Calculated properties

| formula | symmetry | system | functional | result | experimental value |
|---|---|---|---|---|---|
| LaCuOS | P4/nmm | - | HSE06+D3 | volume 16 Å³/atom | volume 17.00 Å³/atom (diffraction) |
| SnNb | P63/mmc, #194 | - | DFT-r2SCAN | density 7.61 g/cm³; energy above competing phases 415 meV/atom; cohesive energy 4.60 eV/atom; states at Fermi level 0.72 per eV per atom | - |
| lithium vanadium diphosphate (LiVP2O7) | P21, #4 | - | r2SCAN+rVV10 | density 3.02 g/cm³; energy above competing phases -13 meV/atom; cohesive energy 5.62 eV/atom | - |
| FeCo4Al5 | P4/mmm | - | DFT-r2SCAN | bulk modulus 165 GPa | - |
| wurtz-stannite MgCu2SiSe4 | - | - | DFT-r2SCAN | lattice thermal conductivity along a at 300 K by the Boltzmann equation in r2SCAN 3.74 W/(m K); lattice thermal conductivity along b at 300 K by the Boltzmann equation in r2SCAN 3.10 W/(m K); lattice thermal conductivity along c at 300 K by the Boltzmann equation in r2SCAN 3.69 W/(m K); free path beyond which half of the heat is carried at 300 K by the Boltzmann equation in r2SCAN 133.4 nm; mean lattice thermal conductivity with one isotope of each element at 300 K by the Boltzmann equation in r2SCAN 3.56 W/(m K); share of the heat-carrying phonons' scattering that is by four-phonon collisions at 300 K by the Boltzmann equation in r2SCAN 13.6 % | - |
| CuCr2O4 | I41/amd | temperature: 300, mass of: Cu, mass: 16.0 | Boltzmann equation in r2SCAN+U, with Cu's mass set to 16 | mean width of the phonons, as a share of their frequency, at 300 K by the Boltzmann equation in r2SCAN+U, with one element's mass changed 3.00 %; share of the lattice thermal conductivity that is tunnelling between modes at 300 K by the Boltzmann equation in r2SCAN+U, with one element's mass changed 5.35 %; share of the heat-carrying phonons' scattering that is by four-phonon collisions at 300 K by the Boltzmann equation in r2SCAN+U, with one element's mass changed 9.7 %; free path beyond which half of the heat is carried at 300 K by the Boltzmann equation in r2SCAN+U, with one element's mass changed 67.9 nm | - |
| iron titanium trioxide (FeTiO3) | P-1, #2 | - | r2SCAN+U | calculated least direct gap 2.06 eV | - |
| CrAg6Cl12 | R-3, #148 | - | r2SCAN, with independent particles | film's extinction coefficient k at 193 nm 0.59; film's refractive index n at 193 nm 1.91 | - |
| TaMgLaSrO6 | P21, #4 | temperature: 300, mass of: Sr, mass: 138.9 | Boltzmann equation in r2SCAN, with Sr's mass set to 138.9 | mean lattice thermal conductivity at 300 K by the Boltzmann equation in r2SCAN, with one element's mass changed 3.61 W/(m K); lattice thermal conductivity in its best direction at 300 K by the Boltzmann equation in r2SCAN, with one element's mass changed 3.78 W/(m K); lattice thermal conductivity in its worst direction at 300 K by the Boltzmann equation in r2SCAN, with one element's mass changed 3.52 W/(m K); ratio of the best direction's lattice thermal conductivity to the worst's at 300 K by the Boltzmann equation in r2SCAN, with one element's mass changed 1.08; mean lattice thermal conductivity with one isotope of each element at 300 K by the Boltzmann equation in r2SCAN, with one element's mass changed 3.62 W/(m K); mean width of the phonons, as a share of their frequency, at 300 K by the Boltzmann equation in r2SCAN, with one element's mass changed 2.87 % | - |
| Fe4Zr3Si4 | Immm, #71 | - | DFT-r2SCAN | ratio of the second-greatest to the greatest of the three principal plasma energies 0.82; share of sunlight that a flat surface absorbs 47 %; transmittance of daylight through a film 10 nm thick 24 %; plasmonic quality −ε1/ε2 at 633 nm 0.00; reflectance at 633 nm 52 %; contrast of the reflectance between polarisations at 633 nm 1 points | - |
| Zn7Ag6 | R-3m, #166 | (01-18) face | DFT-r2SCAN | surface energy 1.1 J/m2 | - |
| Cu2SiO3 | Cmc21 | - | DFT-HSE06 | least vertical distance from the electrons' band to the next, near its edge, in HSE06, up to 5 eV 2.16 eV | - |